{"formula": "ordered RbNa0.5Li0.5O", "sg": "Ibam", "xc": "r2SCAN+rVV10", "electron band mass [m₀]": 0.40}
{"formula": "Pu1 S2 Tl1", "sg": "P63/mmc", "xc": "r2SCAN+rVV10", "size of the spin moment per plutonium atom with spin-orbit interaction included [μB]": 4.54}
{"formula": "Cs1 F7 H1 I1", "sg": "P-1", "xc": "r²SCAN", "splitting of the top two valence bands [eV]": 0.15}
{"formula": "dicalcium ferrite", "sg": "Fmmm", "xc": "r2SCAN+U", "Fe 3d orbital occupancy per atom": 5.7, "Fe 3d-band center vs. VBM (occupied states) [eV]": -5.78, "O 2p orbital occupancy per atom": 5.3, "O 2p-band center vs. VBM (occupied states) [eV]": -2.89}
{"formula": "NaLi5F6", "sg": "C2/m", "xc": "r²SCAN", "theoretical minimum direct band gap [eV]": 9.40}
{"formula": "Fe3 Mn1 O5", "sg": "Cmcm", "xc": "r2SCAN+U shifted to the HSE06 gap", "theoretical absorption edge offset above E_g [eV]": 0.13, "lowest photon energy with direct absorption coefficient α_dir ≥ 10 μm⁻¹ [eV]": 1.96, "absorption coefficient at 589 nm from direct transitions [per μm]": 14, "η_max of an ideal 0.5 μm thick solar cell (direct transitions only) [%]": 24.8}
{"formula": "C19H13BrO", "sg": "P-1", "xc": "r2SCAN+rVV10", "electron effective mass at 8° from [1−10] [m₀]": 8.4, "electron effective mass at 21° from [110] [m₀]": 16}
{"formula": "Br1 Te2 Th1 Tl1", "sg": "P21/m", "xc": "r2SCAN+rVV10", "b-axis electron effective mass [m₀]": 0.47, "a-axis electron effective mass [m₀]": 1.7}
{"formula": "Co2 Cu1 Y1", "sg": "R3m", "xc": "r²SCAN", "mean atoms-in-molecules (AIM) charge on Y [e]": 1.71, "mean atoms-in-molecules (AIM) charge on Co [e]": -0.53, "mean atoms-in-molecules (AIM) charge on Cu [e]": -0.65}
{"formula": "Cr1 Mn1 Rh2", "sg": "Cmmm", "xc": "r²SCAN", "heat of formation [eV atom⁻¹]": -0.3}
{"formula": "C21H30CuF6Sb", "sg": "R3", "xc": "r2SCAN+rVV10", "basal-plane hole effective mass [m₀]": 7.0, "hole mass parallel to the c-axis [m₀]": 15}
{"formula": "Ca3Sn2Si4O14", "sg": "C2/c", "xc": "r²SCAN", "electron effective mass at 14° from the a axis [m₀]": 1.4, "b-axis electron effective mass [m₀]": 1.4, "effective electron mass at 14° to the ab-plane normal [m₀]": 2.9}
{"formula": "Mn4Ta2O9", "sg": "Cc", "xc": "r2SCAN+U", "ratio of bulk modulus to shear modulus": 2.52, "longitudinal speed of sound [km/s]": 6.01, "shear sound velocity [km/s]": 3.06, "average elastic wave velocity v_m [km/s]": 3.43, "θ_Debye [K]": 450, "lower limit of lattice thermal conductivity [W/m·K]": 1.3}
{"formula": "ordered Li2Zr0.5Ti0.5O3", "sg": "C2", "xc": "r2SCAN shifted to the HSE06 gap", "refractive index at 589 nm normal to the ab plane": 1.95, "b-axis refractive index at 589 nm": 2.04, "refractive index along the a axis at 589 nm": 2.05}
{"formula": "Np1 Rb2 S6 Tb2", "sg": "C2/m", "xc": "HSE", "remark": "4f levels left out", "theoretical bandgap energy [eV]": 3.0}
{"formula": "LiTl2AlCl6", "sg": "Fm-3m", "xc": "r2SCAN shifted to the HSE06 gap", "refractive index in the long-wavelength limit": 1.94, "ε_∞": 3.76, "refractive index at 589 nm": 1.98, "constringence": 30, "lowest photon energy with direct absorption coefficient α_dir ≥ 1 μm⁻¹ [eV]": 5.25, "theoretical absorption edge offset above E_g [eV]": 0.01}
{"formula": "K6AmO6", "sg": "R-3", "xc": "HSE", "theoretical bandgap energy [eV]": 2.2}
{"formula": "Au2 Ca3 Ge4 Pd2", "sg": "Immm", "xc": "r²SCAN", "Ge–Ge nearest-neighbor distance [Å]": 2.42, "d_NN(Pd–Ge) [Å]": 2.48, "d_NN(Au–Ge) [Å]": 2.50, "d_NN(Ca–Au) [Å]": 3.22, "d_NN(Ca–Ge) [Å]": 3.26}
{"formula": "B4 Ho1 Ni1", "sg": "I4/mmm", "xc": "r²SCAN", "heat of formation [eV atom⁻¹]": -0.6}
{"formula": "Fe4 Sc1 Ta1", "sg": "F-43m", "xc": "HSE", "theoretical bandgap energy [eV]": 0.0}
{"formula": "Co1 In1 Nb1 Ni1", "sg": "F-43m", "xc": "r²SCAN", "C11 [GPa]": 232, "C12 [GPa]": 141, "C44 [GPa]": 103}
{"formula": "Sc5 Zn4 Zr1", "sg": "P4/mmm", "xc": "r²SCAN", "ħω_p [eV]": 3.30, "square root of the mean-square Fermi velocity [×10⁵ m/s]": 3.12, "ρ_0 × λ [×10⁻¹⁶ Ω m²]": 15.2, "ω_p,min [eV]": 1.99, "maximum plasma frequency [eV]": 3.79, "best-axis ρλ [×10⁻¹⁶ Ω m²]": 11.9}
{"formula": "Al1 Ca2 Rh3 Si4", "sg": "P-4m2", "xc": "r²SCAN", "magnitude of C_Q(Al) [MHz]": 1.75, "highest NQR transition frequency for Al [MHz]": 0.525}
{"formula": "As5 Nb4 Rh5", "sg": "I-4", "xc": "r²SCAN", "rate of change of the band gap with pressure [meV/GPa]": 0.5, "theoretical volume deformation potential of the band gap a_V [eV]": -0.09, "theoretical direct band gap deformation potential ∂E_g,dir/∂ln V [eV]": 0.52, "bulk modulus B [GPa]": 162}
{"formula": "Fe7 O16 Si4", "sg": "P21/c", "xc": "r2SCAN+U", "electron density-of-states effective mass [m₀]": 23, "N_C (300 K) [per cm³]": 2.8e+21, "spacing of the two lowest conduction bands in the spin channel of the CBM [eV]": 0.00, "m*_DOS,h [m₀]": 17, "VB effective density of states at 300 K [per cm³]": 1.8e+21, "separation of the two highest valence bands in the VBM spin channel [eV]": 0.00}
{"formula": "GaS", "sg": "Pnnm", "xc": "r²SCAN", "V/N [Å³/atom]": 23, "measured": "GaS (P63/mmc): volume = 21.57 Å³/atom (diffraction)"}
{"formula": "gallia", "sg": "P63/mmc", "xc": "r²SCAN", "electron density-of-states effective mass [m₀]": 0.25, "N_C (300 K) [per cm³]": 3.1e+18, "splitting between the lowest and second-lowest conduction bands [eV]": 1.69, "effective mass of holes [m₀]": 1.3, "m*_DOS,h [m₀]": 1.8, "VB effective density of states at 300 K [per cm³]": 6.1e+19}
{"formula": "C6H14N4O6", "sg": "P21/c", "xc": "r2SCAN+rVV10", "mean atoms-in-molecules (AIM) charge on C [e]": 1.38, "mean atoms-in-molecules (AIM) charge on H [e]": 0.32, "mean atoms-in-molecules (AIM) charge on O [e]": -1.26, "mean atoms-in-molecules (AIM) charge on N [e]": -1.31}
{"formula": "Au1 Pd3 Sc4", "sg": "R-3m", "xc": "r²SCAN", "density of states at the Fermi energy including spin-orbit interaction [per eV per atom]": 0.59}
{"formula": "La4CoSn", "sg": "C2/m", "xc": "r²SCAN", "La 5d orbital occupancy per atom": 2.3, "centre of gravity of the occupied La 5d states with respect to the Fermi energy [eV]": -1.55, "La 4f orbital occupancy per atom": 0.2, "centre of gravity of the occupied La 4f states with respect to the Fermi energy [eV]": -1.31, "Co 3d orbital occupancy per atom": 7.9, "centre of gravity of the occupied Co 3d states with respect to the Fermi energy [eV]": -1.96}
{"formula": "Er3 Fe2 Ge3", "sg": "Cmcm", "xc": "r²SCAN", "heat of formation [eV atom⁻¹]": -0.7}
{"formula": "Ag2 Ba3 N1", "sg": "C2/c", "xc": "r²SCAN", "electronic DOS at the Fermi energy [per eV per atom]": 0.45}